Simulation summary

Crystal, Symmetry, System, Theory, Remark, Result, experiment
In2AlN3, P3m1, "neutral O interstitial, 24-atom cell", r²SCAN, -, largest displacement magnitude among host-lattice atoms 0.644 Å, -
CuPt-ordered AsGa2P, -, "neutral V_P center, 28-atom cell", LDA, -, calculated widest gap in the density of states around E_F 0.626 eV; calculated gap between the highest occupied and lowest unoccupied levels 0.000 eV, "undoped AsGa2P (alloy, F-43m): band gap = 2.0 eV (300 K)"
PtPdSi2, P4mm, "Ge substituting for Si (next to 4 Pd and 2 Pt), 1 in 16", r²SCAN, doubtful: it includes the strain energy of another functional's geometry, substitutional energy 0.38 eV, -
(100) zirconium diselenide surface, #14, 12.8 Å film, HSE06, -, calculated electronic band gap 0.96 eV, bulk ZrSe2 (P-3m1): band gap = 1.18 eV